DFT results

Q: What does PBEsol give for Mo2HfN3 (P-3m1)?
A: The mean density of states in a window of roughly ±0.2 eV centred on E_F is 0.497 states/eV per atom.

Task: estimate the PBEsol result for C15 Zn2Zr (Fd-3m) (at 5 GPa).
Answer: mean density of states in a window of roughly ±0.2 eV centred on E_F 1.234 states/eV per atom and temperature of fusion (T_fus) 1635 K
In the lab, Zn2Zr (Fd-3m) at ambient pressure shows a melting point of 1453 K (quoted from phase-diagram compilations).